Computed values

Formula  Symmetry  Case  Theory  Remark  Result  measured
tetragonal copper nitroprusside (FeCuC5N6O)  -  (001) biaxial strain, ε = -2.4%  WC  -  magnetic moment per atom 0.07 μ_B/atom  -
RbLiSeO4  F-43m  on the lattice of CsLiSeO4  HSE  -  theoretical minimum direct band gap 5.865 eV  -
MoInO4  Cmmm, #65  -  HSE  doubtful  effective mass of electrons 1.26 m_e  -
Ag3VS3Se  R3m, #160  -  rMS-RPBEl  -  heat of formation -0.33 eV atom⁻¹  -
MoAu4  R-3m, #166  -  PBEsol+DMFT  -  max. long-lived d moment (PM state) 0.202 μ_B; max. d-shell μ_inst 1.833 μ_B; mass enhancement m*/m 1.109  -
rhombohedral KNbO3  R3m  -  SCAN  -  cell volume per atom 12.9 Å3/atom  KNbO3 (P4mm): volume = 12.98 Å³/atom (diffraction)
Al4Te3SeAt4  P1, #1  -  r²SCAN+D3(BJ)  doubtful  effective mass of electrons 0.38 m_e  -
AlB2N3  P-4m2, #115  at p = 1.5 GPa  HSE  -  theoretical band gap Eg 3.54 eV  -
Ga5P4As  I-4m2, #119  -  GFN1-xTB (tight binding)  -  frequency of the lowest Γ-point optical mode (negative values denote imaginary frequencies) 60.49 cm-1  -
LiInS2  P-3m1  -  TASK  -  effective mass of electrons 0.46 m_e  -
SnGeSi6  Pm, #6  applied [100]–[001] shear of +1.5%  HSE  -  theoretical band gap Eg 0.44 eV  -
TaSc2Ru3  P4/mmm  -  vdW-DF3-opt1  -  cell volume per atom 15.8 Å3/atom  -
Mg6TlGaN  F-43m, #216  -  HSE  -  bulk modulus K 54 GPa  -
ZrNiAgAl  P-6m2, #187  -  OFR2  -  D(E) averaged from about 0.2 eV below to about 0.2 eV above EF 0.546 states/eV per atom  -
Ti2AgAl3  Cmmm, #65  +1.5% equibiaxial strain in (010), other strain components zero  HSE  -  frequency of the lowest Γ-point optical mode (negative values denote imaginary frequencies) 107.1 cm-1  -
PtTe2  Pnnm  -  optB88-vdW  -  cell volume per atom 27.6 Å3/atom  PtTe2 (P-3m1): volume = 24.43 Å³/atom (diffraction)